Relaxed structures from a DFT study of Ni on In's site in InN (P63mc)

They can include metastable forms and reference structures, such as a clean host or a free molecule. Learned potentials proposed many of the starting structures, and made any amorphous part.

A periodic cell (In35N36Ni, charge +3), relaxed in r2SCAN with forces of up to 0.16 eV/Å left:
72
Lattice="10.6423 0 0 5.3212 9.2165 0 0 0 11.4437" pbc="T T T"
In 3.549 2.09 0.006
In 7.109 2.088 0
In 5.333 5.128 0.008
In 7.069 8.188 0.004
In 10.646 8.193 0.008
In 14.228 8.187 0.001
N 10.654 2.029 1.834
N 7.095 2.054 2.148
N 8.869 5.115 2.142
N 12.429 5.114 2.143
N 14.198 8.184 2.149
N 3.557 2.053 2.153
N 5.327 5.124 2.172
N 7.098 8.186 2.152
N 10.649 8.189 2.171
In 1.793 1.013 2.794
In 8.857 1.012 2.794
In 10.646 4.104 2.787
In 5.327 1.016 2.866
In 3.554 4.096 2.871
In 7.097 4.096 2.868
In 5.326 7.17 2.871
In 8.879 7.166 2.858
In 12.414 7.165 2.86
N 1.772 1.033 4.958
N 5.328 1.033 5.033
N 8.888 1.033 4.957
N 3.552 4.097 5.037
N 7.112 4.097 5.037
N 10.651 4.084 4.956
N 5.333 7.182 5.039
N 8.871 7.169 5.03
N 12.432 7.169 5.031
In 3.543 2.046 5.713
In 7.117 2.046 5.711
In 10.652 2.047 5.675
In 5.331 5.126 5.701
In 8.89 5.117 5.71
In 12.414 5.115 5.709
In 7.103 8.211 5.713
In 10.651 8.196 5.708
In 14.198 8.208 5.712
N 10.64 2.046 7.836
N 3.526 2.033 7.908
N 7.115 2.031 7.907
N 5.324 5.118 7.87
N 8.889 5.105 7.907
N 12.397 5.106 7.904
N 7.095 8.22 7.91
N 10.642 8.187 7.877
N 14.191 8.216 7.905
In 5.322 1.013 8.558
In 8.908 1.046 8.584
In 1.733 1.053 8.588
In 3.556 4.099 8.553
In 7.089 4.095 8.553
In 10.645 4.05 8.577
In 5.321 7.161 8.556
In 8.874 7.171 8.563
In 12.411 7.171 8.558
N 5.327 1.027 10.743
N 3.564 4.101 10.723
N 7.097 4.099 10.723
N 5.327 7.173 10.726
N 8.871 7.171 10.742
N 12.425 7.167 10.742
N 10.657 3.809 10.829
N 1.538 1.188 10.864
N 9.108 1.169 10.852
Ni 10.639 2.05 11.439
In 8.855 5.098 11.435
In 12.449 5.094 11.438

A periodic cell (In35N36Ni, charge +3), relaxed in HSE06 with forces of up to 0.45 eV/Å left:
72
Lattice="10.6423 0 0 5.3212 9.2165 0 0 0 11.4437" pbc="T T T"
In 3.82 2.212 0.104
In 7.096 7.871 0.1
N 11.122 1.785 1.032
N 7.13 2.048 2.106
N 5.327 5.113 2.12
N 8.883 5.086 2.106
N 12.436 5.099 2.106
N 10.669 8.174 2.135
N 14.219 8.183 2.105
N 3.608 2.035 2.19
N 10.8 1.956 2.229
N 7.135 8.143 2.187
In 7.098 4.091 2.825
In 8.941 7.112 2.85
In 12.445 7.15 2.809
In 8.768 0.935 2.868
In 5.403 0.985 2.851
In 3.559 4.12 2.86
In 10.666 4.224 2.867
In 5.306 7.141 2.858
In 2.019 0.879 2.996
N 5.36 1.007 4.998
N 8.877 1.014 4.987
N 3.564 4.102 5.005
N 7.104 4.095 4.982
N 10.659 4.104 4.988
N 8.906 7.15 4.998
N 5.331 7.157 5.003
N 12.439 7.163 4.973
N 1.821 1 5.115
In 10.626 2.065 5.619
In 3.639 2.078 5.68
In 7.109 2.062 5.694
In 5.341 5.113 5.7
In 8.867 5.108 5.693
In 12.441 5.133 5.694
In 7.12 8.103 5.679
In 10.676 8.178 5.697
In 14.199 8.174 5.694
N 7.077 2.054 7.848
N 10.61 2.065 7.802
N 8.849 5.124 7.847
N 12.422 5.123 7.849
N 14.191 8.181 7.849
N 3.566 2.052 7.873
N 5.315 5.117 7.865
N 7.1 8.163 7.872
N 10.646 8.185 7.863
In 1.757 1.028 8.087
In 5.334 1.005 8.543
In 8.841 1.01 8.491
In 3.54 4.107 8.531
In 7.086 4.095 8.542
In 10.637 4.122 8.489
In 5.306 7.16 8.531
In 8.889 7.157 8.543
In 12.419 7.165 8.552
N 8.867 1.069 10.643
N 10.61 4.088 10.64
N 5.317 1.01 10.721
N 3.521 4.098 10.709
N 7.064 4.115 10.714
N 5.31 7.192 10.707
N 8.884 7.177 10.72
N 12.436 7.164 10.721
Ni 10.334 2.237 10.991
In 7.14 2.069 11.38
In 5.302 5.133 11.403
In 8.875 5.07 11.381
In 12.37 5.101 11.383
In 10.671 8.178 11.42
In 14.193 8.253 11.382

A periodic cell (In35N36Ni, charge -3), relaxed in HSE06 with forces of up to 0.16 eV/Å left:
72
Lattice="10.6423 0 0 5.3212 9.2165 0 0 0 11.4437" pbc="T T T"
N 10.643 2.04 2.001
N 3.56 2.055 2.163
N 7.088 2.053 2.163
N 5.329 5.126 2.167
N 8.876 5.118 2.153
N 12.425 5.118 2.158
N 7.104 8.192 2.157
N 10.648 8.191 2.159
N 14.19 8.184 2.161
In 1.742 1.049 2.784
In 8.903 1.043 2.782
In 10.649 4.042 2.78
In 8.87 7.161 2.842
In 12.42 7.16 2.848
In 5.323 1.022 2.852
In 3.552 4.097 2.853
In 7.105 4.096 2.85
In 5.327 7.178 2.852
N 1.774 1.03 4.978
N 5.324 1.025 5.027
N 8.876 1.027 4.977
N 3.555 4.099 5.027
N 7.102 4.098 5.026
N 10.648 4.084 4.977
N 5.328 7.175 5.027
N 8.872 7.166 5.021
N 12.421 7.165 5.024
In 3.541 2.045 5.708
In 7.114 2.043 5.706
In 10.647 2.045 5.7
In 5.331 5.127 5.713
In 8.892 5.112 5.707
In 12.409 5.111 5.705
In 7.105 8.212 5.711
In 10.648 8.191 5.714
In 14.194 8.209 5.708
N 7.108 2.048 7.88
N 10.644 2.042 7.861
N 3.544 2.05 7.883
N 5.331 5.13 7.883
N 8.892 5.112 7.884
N 12.41 5.111 7.881
N 7.107 8.211 7.891
N 10.648 8.194 7.884
N 14.19 8.205 7.885
In 1.761 1.044 8.634
In 5.324 1.028 8.574
In 8.883 1.035 8.632
In 3.552 4.101 8.573
In 7.106 4.097 8.572
In 10.651 4.064 8.63
In 5.326 7.181 8.574
In 8.874 7.162 8.581
In 12.419 7.161 8.578
N 5.318 1.028 10.743
N 3.569 4.112 10.741
N 7.1 4.103 10.74
N 5.329 7.184 10.743
N 8.868 7.16 10.749
N 12.423 7.157 10.747
N 1.734 1.095 10.799
N 8.887 1.058 10.793
N 10.666 4.004 10.788
Ni 10.641 2.002 11.384
In 3.533 2.06 11.432
In 7.112 2.051 11.433
In 5.338 5.137 11.435
In 8.912 5.079 11.422
In 12.401 5.084 11.426
In 7.097 8.242 11.427
In 10.648 8.191 11.426
In 14.197 8.225 11.431

A periodic cell (In35N36Ni, charge -3, net moment 2 μB), relaxed in HSE06:
72
Lattice="10.6423 0 0 5.3212 9.2165 0 0 0 11.4437" pbc="T T T"
N 10.648 2.033 2.043
N 8.872 5.118 2.15
N 3.551 2.044 2.159
N 7.101 2.044 2.157
N 5.325 5.114 2.164
N 12.422 5.118 2.151
N 7.099 8.181 2.161
N 10.649 8.191 2.157
N 14.195 8.181 2.162
In 1.74 1.034 2.799
In 5.325 1.024 2.844
In 8.91 1.035 2.799
In 10.645 4.046 2.789
In 3.545 4.089 2.848
In 7.104 4.088 2.845
In 8.872 7.161 2.842
In 12.421 7.16 2.845
In 5.325 7.164 2.854
N 1.776 1.025 4.991
N 5.326 1.027 5.021
N 8.876 1.024 4.991
N 3.551 4.093 5.022
N 7.099 4.093 5.019
N 10.647 4.089 4.981
N 5.326 7.167 5.028
N 8.872 7.169 5.018
N 12.422 7.169 5.021
In 3.543 2.041 5.714
In 7.113 2.042 5.712
In 10.648 2.048 5.7
In 5.328 5.117 5.713
In 8.885 5.115 5.699
In 12.411 5.115 5.703
In 7.101 8.205 5.712
In 10.648 8.194 5.711
In 14.196 8.206 5.713
N 3.542 2.041 7.889
N 7.113 2.042 7.888
N 10.649 2.057 7.859
N 5.325 5.118 7.883
N 8.879 5.121 7.87
N 12.415 5.121 7.875
N 7.099 8.204 7.886
N 10.648 8.195 7.881
N 14.197 8.205 7.889
In 1.752 1.034 8.631
In 5.327 1.026 8.579
In 8.9 1.037 8.632
In 3.544 4.094 8.572
In 7.106 4.095 8.57
In 10.644 4.089 8.614
In 5.326 7.168 8.576
In 8.871 7.167 8.577
In 12.422 7.168 8.579
N 3.547 4.097 10.741
N 7.101 4.099 10.739
N 5.327 7.157 10.745
N 8.863 7.181 10.744
N 12.435 7.183 10.748
N 5.329 1.038 10.75
N 1.701 1.053 10.791
N 8.96 1.06 10.791
N 10.643 4.069 10.761
In 3.511 2.039 11.427
In 7.151 2.043 11.424
Ni 10.661 2.078 11.42
In 5.327 5.112 11.433
In 8.896 5.113 11.416
In 12.396 5.112 11.417
In 7.085 8.228 11.43
In 10.648 8.197 11.424
In 14.219 8.233 11.43

A periodic cell (In35N36Ni, charge +3, net moment 2 μB), relaxed in HSE06 with forces of up to 0.28 eV/Å left:
72
Lattice="10.6423 0 0 5.3212 9.2165 0 0 0 11.4437" pbc="T T T"
N 11.102 1.784 0.951
N 3.586 2.033 2.138
N 10.856 1.955 2.078
N 7.11 2.058 2.107
N 5.325 5.114 2.128
N 8.861 5.102 2.105
N 12.435 5.087 2.118
N 7.125 8.165 2.132
N 10.673 8.172 2.135
N 14.226 8.186 2.116
In 5.36 0.999 2.827
In 3.569 4.092 2.847
In 7.087 4.098 2.837
In 5.336 7.145 2.843
In 8.908 7.143 2.825
In 12.448 7.144 2.812
In 8.621 0.876 2.938
In 10.638 4.367 2.93
In 2.088 0.838 3.017
N 5.35 1.01 4.984
N 8.885 1.016 5.016
N 3.57 4.087 5
N 7.108 4.093 4.989
N 10.659 4.096 5.015
N 5.345 7.159 4.995
N 8.899 7.159 4.982
N 12.445 7.159 4.972
N 1.819 1.001 5.097
In 10.655 2.049 5.669
In 3.622 2.068 5.715
In 7.092 2.068 5.707
In 5.34 5.114 5.699
In 8.855 5.123 5.705
In 12.464 5.128 5.705
In 7.119 8.123 5.714
In 10.676 8.179 5.687
In 14.215 8.153 5.706
N 3.568 2.043 7.886
N 7.081 2.05 7.852
N 10.638 2.05 7.857
N 5.322 5.113 7.866
N 8.854 5.125 7.851
N 12.44 5.117 7.853
N 7.107 8.166 7.885
N 10.66 8.177 7.853
N 14.204 8.166 7.853
In 1.781 1.012 8.334
In 5.338 0.995 8.549
In 8.834 0.991 8.482
In 7.091 4.093 8.548
In 10.648 4.139 8.48
In 3.556 4.097 8.555
In 5.322 7.151 8.556
In 8.899 7.161 8.552
In 12.429 7.158 8.555
N 5.335 0.997 10.72
N 8.853 1.024 10.652
N 3.541 4.061 10.729
N 7.087 4.1 10.719
N 10.635 4.126 10.652
N 5.351 7.192 10.73
N 8.899 7.171 10.721
N 12.454 7.152 10.726
Ni 10.23 2.301 10.823
In 3.648 2.061 11.435
In 7.11 2.055 11.375
In 5.321 5.122 11.409
In 8.865 5.109 11.377
In 12.408 5.097 11.386
In 7.135 8.111 11.429
In 10.684 8.169 11.411
In 14.213 8.22 11.384

A periodic cell (In35N36Ni, charge +3), relaxed in DD-RSH-CAM with forces of up to 0.83 eV/Å left:
72
Lattice="10.6423 0 0 5.3212 9.2165 0 0 0 11.4437" pbc="T T T"
In 3.741 2.17 0.106
In 7.091 7.962 0.107
N 11.157 1.754 0.783
N 10.947 1.87 1.976
N 7.106 2.064 2.107
N 5.317 5.117 2.123
N 8.854 5.102 2.108
N 12.426 5.085 2.128
N 10.675 8.171 2.136
N 14.224 8.195 2.127
N 3.611 2.031 2.208
N 7.138 8.139 2.211
In 7.081 4.101 2.836
In 10.625 4.237 2.847
In 12.443 7.147 2.821
In 5.389 0.98 2.857
In 8.729 0.955 2.856
In 3.562 4.111 2.865
In 5.314 7.139 2.864
In 8.939 7.125 2.857
In 2.006 0.883 3.01
N 5.372 0.998 5.005
N 8.894 1.015 4.966
N 3.576 4.101 5.01
N 7.112 4.091 4.995
N 10.665 4.092 4.965
N 5.339 7.148 5.008
N 8.921 7.146 5.006
N 12.447 7.158 4.98
N 1.826 0.999 5.156
In 10.626 2.068 5.637
In 3.653 2.077 5.681
In 7.118 2.057 5.703
In 5.348 5.109 5.717
In 8.877 5.104 5.702
In 12.449 5.124 5.69
In 7.128 8.093 5.681
In 10.687 8.173 5.713
In 14.212 8.171 5.691
N 10.609 2.068 7.825
N 12.435 5.115 7.845
N 14.205 8.173 7.845
N 7.091 2.039 7.857
N 3.577 2.052 7.871
N 5.327 5.109 7.881
N 8.868 5.12 7.855
N 7.104 8.156 7.871
N 10.655 8.18 7.875
In 1.765 1.025 8.068
In 8.851 0.988 8.518
In 3.55 4.098 8.546
In 7.103 4.086 8.545
In 10.661 4.129 8.521
In 5.319 7.156 8.546
In 5.335 1.003 8.55
In 8.891 7.159 8.551
In 12.432 7.158 8.552
N 5.291 1.014 10.728
N 8.84 1.01 10.681
N 3.526 4.086 10.724
N 7.077 4.107 10.716
N 10.64 4.15 10.684
N 5.324 7.192 10.724
N 8.867 7.205 10.726
N 12.434 7.167 10.722
Ni 10.068 2.392 10.947
In 7.106 2.056 11.382
In 5.312 5.126 11.403
In 8.865 5.115 11.385
In 12.396 5.12 11.4
In 10.668 8.181 11.416
In 14.19 8.219 11.399

A periodic cell (In35N36Ni, charge +3, net moment 2 μB), relaxed in DD-RSH-CAM with forces of up to 0.31 eV/Å left:
72
Lattice="10.6423 0 0 5.3212 9.2165 0 0 0 11.4437" pbc="T T T"
In 3.646 2.071 0.002
N 11.119 1.79 0.976
N 10.918 1.902 2.108
N 3.597 2.03 2.146
N 7.117 2.055 2.106
N 5.327 5.112 2.126
N 8.868 5.096 2.105
N 12.436 5.084 2.119
N 7.133 8.157 2.139
N 10.678 8.169 2.133
N 14.23 8.187 2.118
In 5.37 0.996 2.825
In 3.572 4.09 2.845
In 7.09 4.096 2.831
In 5.339 7.144 2.841
In 8.915 7.137 2.822
In 12.452 7.143 2.808
In 8.637 0.882 2.94
In 10.643 4.358 2.935
In 2.108 0.827 3.035
N 5.351 1.009 4.983
N 8.888 1.015 5.023
N 3.573 4.086 4.998
N 7.108 4.093 4.983
N 10.662 4.094 5.024
N 5.349 7.157 4.994
N 8.9 7.159 4.981
N 12.444 7.16 4.968
N 1.82 1 5.117
In 10.654 2.049 5.683
In 3.626 2.068 5.718
In 7.091 2.068 5.701
In 5.341 5.113 5.696
In 8.853 5.124 5.7
In 12.47 5.13 5.699
In 7.121 8.12 5.718
In 14.217 8.149 5.699
In 10.676 8.179 5.685
N 7.07 2.052 7.846
N 8.845 5.134 7.844
N 12.449 5.124 7.845
N 14.202 8.154 7.845
N 3.564 2.046 7.887
N 10.624 2.057 7.885
N 5.322 5.112 7.864
N 7.102 8.166 7.887
N 10.657 8.178 7.853
In 1.777 1.014 8.325
In 8.812 0.975 8.467
In 7.091 4.092 8.546
In 10.65 4.168 8.465
In 5.331 0.996 8.55
In 3.558 4.098 8.556
In 5.321 7.147 8.557
In 8.895 7.165 8.554
In 12.425 7.16 8.557
N 8.819 1.004 10.633
N 10.633 4.168 10.63
N 5.319 0.998 10.721
N 3.54 4.066 10.73
N 7.092 4.097 10.718
N 5.346 7.189 10.731
N 8.891 7.185 10.723
N 12.451 7.154 10.728
Ni 10.178 2.328 10.788
In 7.096 2.049 11.374
In 5.324 5.119 11.409
In 8.864 5.124 11.376
In 12.404 5.1 11.384
In 7.125 8.106 11.438
In 10.681 8.171 11.41
In 14.21 8.219 11.385

A periodic cell (In35N36Ni, charge +2, net moment 1 μB), relaxed in DD-RSH-CAM:
72
Lattice="10.6423 0 0 5.3212 9.2165 0 0 0 11.4437" pbc="T T T"
N 10.643 2.045 1.971
N 3.552 2.049 2.153
N 7.096 2.048 2.157
N 5.326 5.12 2.161
N 8.87 5.118 2.156
N 12.422 5.117 2.156
N 7.097 8.19 2.151
N 10.646 8.192 2.163
N 14.193 8.189 2.154
In 1.752 1.036 2.79
In 5.321 1.024 2.848
In 8.892 1.033 2.795
In 10.645 4.063 2.793
In 5.323 7.167 2.848
In 8.868 7.164 2.845
In 12.42 7.162 2.846
In 3.55 4.092 2.85
In 7.096 4.091 2.852
N 1.771 1.034 4.973
N 5.329 1.031 5.024
N 8.886 1.033 4.977
N 3.552 4.098 5.024
N 7.108 4.097 5.026
N 10.651 4.088 4.977
N 5.329 7.178 5.022
N 8.873 7.169 5.022
N 12.428 7.169 5.023
In 3.543 2.044 5.708
In 7.118 2.043 5.712
In 10.652 2.05 5.702
In 5.331 5.125 5.706
In 8.892 5.116 5.712
In 12.413 5.117 5.711
In 7.104 8.213 5.708
In 10.652 8.195 5.709
In 14.198 8.211 5.711
N 3.534 2.037 7.889
N 7.11 2.037 7.894
N 10.644 2.046 7.856
N 5.324 5.12 7.875
N 8.887 5.11 7.895
N 12.403 5.11 7.893
N 7.098 8.211 7.89
N 10.644 8.191 7.883
N 14.191 8.209 7.893
In 1.748 1.04 8.618
In 5.321 1.024 8.575
In 8.899 1.038 8.616
In 3.55 4.092 8.565
In 7.097 4.093 8.568
In 10.646 4.058 8.618
In 5.324 7.168 8.566
In 8.869 7.166 8.572
In 12.419 7.164 8.572
N 3.561 4.102 10.735
N 7.102 4.102 10.738
N 5.331 7.172 10.735
N 8.872 7.167 10.749
N 12.43 7.165 10.749
N 5.329 1.036 10.752
N 1.64 1.115 10.809
N 9.011 1.107 10.809
N 10.653 3.934 10.81
Ni 10.641 2.048 11.439
In 3.519 2.057 11.425
In 7.138 2.057 11.43
In 5.332 5.127 11.43
In 8.893 5.09 11.428
In 12.414 5.087 11.428
In 7.085 8.227 11.423
In 10.653 8.197 11.435
In 14.22 8.223 11.427

A periodic cell (In35N36Ni, charge +1, net moment 2 μB), relaxed in DD-RSH-CAM with forces of up to 0.19 eV/Å left:
72
Lattice="10.6423 0 0 5.3212 9.2165 0 0 0 11.4437" pbc="T T T"
N 10.645 2.047 1.965
N 3.553 2.05 2.151
N 7.097 2.05 2.151
N 5.324 5.119 2.163
N 8.87 5.12 2.151
N 12.423 5.119 2.151
N 7.098 8.189 2.151
N 10.645 8.19 2.163
N 14.195 8.189 2.151
In 1.751 1.035 2.79
In 5.322 1.023 2.849
In 8.889 1.033 2.796
In 10.643 4.066 2.792
In 12.418 7.164 2.849
In 3.546 4.092 2.856
In 7.098 4.094 2.856
In 5.323 7.169 2.855
In 8.867 7.165 2.852
N 1.773 1.031 4.971
N 5.33 1.03 5.023
N 8.885 1.031 4.974
N 3.552 4.097 5.027
N 7.107 4.098 5.027
N 10.65 4.09 4.972
N 5.33 7.176 5.026
N 8.875 7.17 5.026
N 12.428 7.17 5.023
In 3.543 2.044 5.707
In 7.116 2.045 5.71
In 10.653 2.053 5.691
In 5.33 5.124 5.71
In 8.891 5.117 5.712
In 12.412 5.117 5.709
In 7.104 8.211 5.71
In 10.652 8.197 5.712
In 14.199 8.21 5.709
N 10.644 2.045 7.846
N 3.534 2.035 7.89
N 7.112 2.035 7.893
N 5.323 5.117 7.88
N 8.887 5.109 7.894
N 12.401 5.11 7.891
N 7.097 8.208 7.892
N 10.644 8.19 7.884
N 14.191 8.208 7.891
In 1.744 1.039 8.614
In 5.322 1.022 8.573
In 8.9 1.038 8.612
In 3.545 4.091 8.564
In 7.097 4.091 8.567
In 10.644 4.057 8.615
In 5.322 7.168 8.567
In 8.869 7.165 8.573
In 12.418 7.166 8.573
N 5.329 1.036 10.75
N 3.559 4.101 10.734
N 7.101 4.101 10.737
N 5.33 7.169 10.737
N 12.432 7.167 10.749
N 1.632 1.118 10.809
N 9.026 1.113 10.808
N 10.653 3.924 10.809
N 8.871 7.168 10.751
Ni 10.643 2.047 11.438
In 3.523 2.061 11.429
In 7.14 2.06 11.429
In 5.333 5.126 11.436
In 8.894 5.09 11.428
In 12.416 5.09 11.429
In 7.083 8.228 11.427
In 10.654 8.198 11.437
In 14.223 8.223 11.429

A periodic cell (In35N36Ni, net moment 3 μB), relaxed in DD-RSH-CAM with forces of up to 0.13 eV/Å left:
72
Lattice="10.6423 0 0 5.3212 9.2165 0 0 0 11.4437" pbc="T T T"
Ni 10.646 2.048 -0.001
N 10.644 2.047 1.971
N 3.552 2.048 2.153
N 7.096 2.049 2.154
N 5.324 5.118 2.164
N 8.868 5.119 2.152
N 12.422 5.118 2.153
N 7.097 8.188 2.152
N 10.645 8.19 2.164
N 14.193 8.187 2.154
In 1.754 1.035 2.79
In 5.323 1.025 2.848
In 8.891 1.034 2.793
In 10.644 4.071 2.792
In 8.869 7.165 2.848
In 12.42 7.165 2.848
In 3.549 4.094 2.853
In 7.099 4.094 2.853
In 5.324 7.168 2.853
N 1.773 1.033 4.974
N 5.33 1.031 5.024
N 8.886 1.032 4.977
N 3.553 4.098 5.027
N 7.108 4.098 5.027
N 10.651 4.089 4.976
N 5.331 7.176 5.026
N 8.875 7.17 5.025
N 12.428 7.17 5.025
In 3.544 2.045 5.707
In 7.116 2.045 5.71
In 10.651 2.052 5.696
In 5.33 5.124 5.706
In 8.89 5.117 5.71
In 12.413 5.117 5.708
In 7.104 8.211 5.708
In 10.651 8.196 5.709
In 14.199 8.21 5.708
N 3.534 2.036 7.89
N 7.112 2.035 7.893
N 10.644 2.044 7.853
N 5.324 5.118 7.877
N 8.888 5.11 7.894
N 12.402 5.11 7.891
N 7.098 8.208 7.891
N 10.644 8.19 7.882
N 14.191 8.207 7.892
In 1.748 1.039 8.615
In 5.322 1.022 8.572
In 8.898 1.037 8.613
In 3.548 4.093 8.565
In 7.098 4.094 8.566
In 10.645 4.06 8.616
In 5.324 7.168 8.566
In 8.871 7.166 8.573
In 12.417 7.166 8.572
N 5.329 1.036 10.749
N 3.559 4.101 10.734
N 7.102 4.102 10.736
N 5.331 7.17 10.736
N 8.872 7.169 10.749
N 12.431 7.167 10.749
N 1.634 1.115 10.808
N 9.02 1.11 10.808
N 10.653 3.927 10.809
In 3.519 2.06 11.429
In 7.137 2.06 11.43
In 5.33 5.124 11.434
In 8.89 5.092 11.428
In 12.413 5.088 11.429
In 7.082 8.223 11.428
In 10.651 8.197 11.436
In 14.221 8.22 11.43

A periodic cell (In35N36Ni, charge -1, net moment 2 μB), relaxed in DD-RSH-CAM:
72
Lattice="10.6423 0 0 5.3212 9.2165 0 0 0 11.4437" pbc="T T T"
N 10.643 2.048 2.071
N 3.553 2.046 2.156
N 7.093 2.048 2.16
N 5.32 5.117 2.162
N 8.864 5.121 2.16
N 12.418 5.121 2.16
N 7.096 8.185 2.158
N 10.644 8.191 2.159
N 14.19 8.189 2.16
In 1.743 1.04 2.798
In 5.323 1.025 2.844
In 8.902 1.044 2.801
In 3.544 4.091 2.845
In 7.097 4.093 2.848
In 10.64 4.059 2.801
In 5.321 7.169 2.845
In 8.868 7.165 2.844
In 12.42 7.166 2.845
N 1.779 1.029 4.99
N 5.331 1.028 5.022
N 8.879 1.028 4.995
N 3.553 4.099 5.021
N 7.102 4.099 5.024
N 10.651 4.098 4.994
N 5.327 7.173 5.021
N 8.878 7.171 5.021
N 12.426 7.172 5.023
In 3.547 2.046 5.704
In 7.113 2.046 5.71
In 10.651 2.052 5.701
In 5.327 5.124 5.71
In 8.885 5.118 5.707
In 12.414 5.119 5.71
In 7.103 8.206 5.704
In 10.651 8.197 5.713
In 14.198 8.209 5.712
N 3.545 2.041 7.878
N 7.104 2.041 7.884
N 10.65 2.047 7.863
N 5.32 5.117 7.881
N 8.875 5.115 7.88
N 12.409 5.114 7.884
N 7.097 8.193 7.875
N 10.644 8.19 7.884
N 14.191 8.2 7.886
In 1.764 1.024 8.611
In 5.323 1.025 8.579
In 8.891 1.035 8.622
In 3.544 4.09 8.571
In 7.098 4.093 8.572
In 10.64 4.077 8.62
In 5.323 7.17 8.572
In 8.867 7.164 8.579
In 12.42 7.165 8.58
N 5.339 1.035 10.749
N 3.551 4.096 10.742
N 7.096 4.103 10.742
N 5.328 7.168 10.742
N 8.874 7.166 10.748
N 1.752 1.032 10.762
N 8.937 1.066 10.776
N 10.639 4.052 10.774
N 12.436 7.171 10.751
In 3.528 2.036 11.42
In 7.146 2.046 11.425
Ni 10.677 2.059 11.417
In 5.323 5.122 11.429
In 8.894 5.101 11.426
In 12.395 5.101 11.424
In 7.097 8.218 11.424
In 10.651 8.195 11.424
In 14.213 8.239 11.425

A periodic cell (In35N36Ni, charge -3), relaxed in DD-RSH-CAM with forces of up to 0.15 eV/Å left:
72
Lattice="10.6423 0 0 5.3212 9.2165 0 0 0 11.4437" pbc="T T T"
N 10.63 2.046 2.039
N 3.551 2.053 2.16
N 7.087 2.05 2.163
N 5.329 5.124 2.166
N 8.874 5.122 2.152
N 12.424 5.12 2.158
N 7.099 8.196 2.156
N 10.646 8.192 2.158
N 14.19 8.183 2.164
In 5.318 1.024 2.848
In 8.896 1.039 2.795
In 1.733 1.051 2.791
In 10.646 4.049 2.789
In 7.105 4.095 2.849
In 8.867 7.165 2.841
In 12.418 7.162 2.848
In 3.55 4.096 2.851
In 5.326 7.174 2.851
N 1.773 1.03 4.984
N 5.324 1.025 5.024
N 8.873 1.026 4.986
N 3.555 4.099 5.025
N 7.103 4.096 5.024
N 10.647 4.089 4.981
N 5.328 7.173 5.027
N 8.872 7.168 5.019
N 12.42 7.168 5.024
In 3.542 2.046 5.706
In 7.111 2.043 5.708
In 10.644 2.048 5.7
In 5.332 5.124 5.713
In 8.889 5.114 5.707
In 12.411 5.113 5.704
In 7.104 8.21 5.709
In 10.647 8.193 5.713
In 14.194 8.207 5.708
N 3.545 2.049 7.88
N 7.11 2.044 7.883
N 10.644 2.044 7.862
N 5.333 5.125 7.883
N 8.892 5.112 7.883
N 12.415 5.113 7.878
N 7.107 8.206 7.887
N 10.648 8.194 7.883
N 14.192 8.2 7.885
In 1.763 1.04 8.621
In 5.325 1.028 8.573
In 8.886 1.03 8.629
In 3.553 4.099 8.572
In 7.109 4.094 8.572
In 10.654 4.07 8.624
In 5.328 7.176 8.572
In 8.874 7.161 8.578
In 12.42 7.161 8.576
N 5.32 1.031 10.743
N 3.568 4.11 10.741
N 7.109 4.099 10.742
N 5.331 7.174 10.743
N 8.865 7.166 10.748
N 12.425 7.164 10.746
N 8.896 1.038 10.791
N 1.731 1.083 10.779
N 10.675 4.027 10.78
In 7.121 2.044 11.431
Ni 10.645 2.027 11.413
In 3.526 2.056 11.426
In 5.343 5.127 11.434
In 8.917 5.089 11.42
In 12.407 5.097 11.425
In 7.094 8.239 11.423
In 10.648 8.193 11.425
In 14.201 8.213 11.433

A periodic cell (In35N36Ni, charge -3, net moment 2 μB), relaxed in DD-RSH-CAM with forces of up to 0.13 eV/Å left:
72
Lattice="10.6423 0 0 5.3212 9.2165 0 0 0 11.4437" pbc="T T T"
N 10.646 2.039 2.061
N 8.871 5.12 2.15
N 3.551 2.045 2.16
N 7.099 2.044 2.158
N 5.325 5.116 2.164
N 12.422 5.12 2.152
N 7.098 8.184 2.161
N 10.648 8.192 2.157
N 14.194 8.184 2.163
In 1.74 1.036 2.804
In 5.324 1.025 2.844
In 8.908 1.036 2.803
In 3.545 4.09 2.847
In 7.104 4.09 2.844
In 10.645 4.051 2.795
In 8.871 7.162 2.842
In 12.421 7.162 2.845
In 5.325 7.166 2.853
N 1.777 1.026 4.995
N 5.326 1.027 5.021
N 8.875 1.025 4.995
N 3.552 4.094 5.022
N 7.1 4.094 5.019
N 10.648 4.091 4.986
N 5.326 7.167 5.028
N 8.872 7.17 5.018
N 12.422 7.17 5.021
In 3.544 2.043 5.713
In 7.111 2.044 5.712
In 10.648 2.049 5.702
In 5.328 5.118 5.713
In 8.884 5.116 5.699
In 12.413 5.116 5.702
In 7.102 8.204 5.71
In 10.648 8.194 5.71
In 14.196 8.205 5.712
N 3.543 2.042 7.888
N 7.111 2.042 7.887
N 10.648 2.055 7.864
N 5.326 5.118 7.883
N 8.879 5.12 7.87
N 12.416 5.12 7.875
N 7.1 8.201 7.885
N 10.648 8.193 7.881
N 14.196 8.201 7.887
In 1.757 1.031 8.626
In 5.326 1.025 8.578
In 8.894 1.033 8.627
In 3.545 4.094 8.572
In 7.106 4.094 8.569
In 10.645 4.09 8.612
In 5.326 7.167 8.575
In 8.872 7.164 8.576
In 12.421 7.166 8.578
N 5.329 1.035 10.749
N 3.549 4.098 10.742
N 7.103 4.099 10.739
N 5.328 7.159 10.745
N 8.863 7.179 10.744
N 12.434 7.18 10.748
N 1.717 1.05 10.782
N 8.942 1.051 10.784
N 10.646 4.072 10.761
In 3.517 2.039 11.425
In 7.145 2.041 11.423
Ni 10.658 2.071 11.42
In 5.329 5.113 11.432
In 8.898 5.113 11.416
In 12.398 5.113 11.417
In 7.088 8.227 11.429
In 10.648 8.195 11.424
In 14.215 8.23 11.43
